Computed values

crystal; space group; system; functional; remark; result; experiment
Ta2O5; Cmmm; +1.5% shear strain between [001] and [100]; r2SCAN; -; "lowest zone-center optical phonon frequency (negative if imaginary) -32.84 cm⁻¹; average high-frequency dielectric constant 4.886; mean long-wavelength refractive index 2.211"; unstrained Ta2O5 (phase not stated): electronic permittivity 4.84 (refractive index squared), refractive index 2.27 (at 488 nm)
Pb3O4; Pbam; +4.5% uniaxial strain along [010]; PBEsol; -; "lowest zone-center optical phonon frequency (negative if imaginary) 28.70 cm⁻¹; average high-frequency dielectric constant 6.820; mean long-wavelength refractive index 2.611"; unstrained Pb3O4 (P42/mbc): refractive index 2.42 (at 671 nm, mineralogical index in lithium light)
Co₂LiSn; Fm3̄m; -; r2SCAN; -; lowest zone-center optical phonon frequency (negative if imaginary) 208.1 cm⁻¹; -
Ca3MgCu2; P4/mmm; +1% biaxial strain in the (100) plane, other dimensions held; r2SCAN; -; lowest zone-center optical phonon frequency (negative if imaginary) 67.93 cm⁻¹; -
PdSn; P63/mmc; -; PET-MAD-S 1.6 (machine-learned potential); -; lowest zone-center optical phonon frequency (negative if imaginary) 107.0 cm⁻¹; -
GaGeBi; R-3m; -; MACE-MPA-0 (machine-learned potential); -; lowest zone-center optical phonon frequency (negative if imaginary) 25.05 cm⁻¹; -
Au₂HgGeTe₄; I4̄2m; +0.5% [100] uniaxial strain; PBEsol; -; lowest zone-center optical phonon frequency (negative if imaginary) 18.56 cm⁻¹; -
C15 YbCo₂; -; -; HSE06; -; lowest zone-center optical phonon frequency (negative if imaginary) 85.74 cm⁻¹; -
Pb₂GeSe₂Te; P3m1; -; MACE-MPA-0 (machine-learned potential); -; lowest zone-center optical phonon frequency (negative if imaginary) 40.31 cm⁻¹; -
Hf₄CO; P2/m; -; HSEsol; -; lowest zone-center optical phonon frequency (negative if imaginary) 89.39 cm⁻¹; -
Na2AgAuSe2; P-6m2; on the lattice of Na2AgAuTe2; PBEsol; -; lowest zone-center optical phonon frequency (negative if imaginary) -61.82 cm⁻¹; -
Bi₃O₄I; P4/mmm; -; SevenNet-0 (machine-learned potential); -; lowest zone-center optical phonon frequency (negative if imaginary) 38.20 cm⁻¹; -
Ba₂ZrPtO₆; Fm3̄m; -; r2SCAN; -; "lowest zone-center optical phonon frequency (negative if imaginary) 118.3 cm⁻¹; average lattice thermal conductivity at room temperature 9.043 W/(m·K); average lattice thermal conductivity of the isotopically pure crystal at room temperature 9.115 W/(m·K)"; -
AgGaSnO4; I-4; on the lattice of AgScSnO4; r2SCAN; -; "lowest zone-center optical phonon frequency (negative if imaginary) 43.05 cm⁻¹; average high-frequency dielectric constant 3.692; mean long-wavelength refractive index 1.921"; -
CoPt₄Ni; P4/mmm; -; HSE06; doubtful: the run may have ended in a false, metastable or unconverged electronic or spin state; lowest zone-center optical phonon frequency (negative if imaginary) -141.6 cm⁻¹; -
CuAlSnSe₄; I4̄; biaxial ε_∥ = +2%, (001) plane; PET-OMAD-S (machine-learned potential); -; lowest zone-center optical phonon frequency (negative if imaginary) 65.63 cm⁻¹; -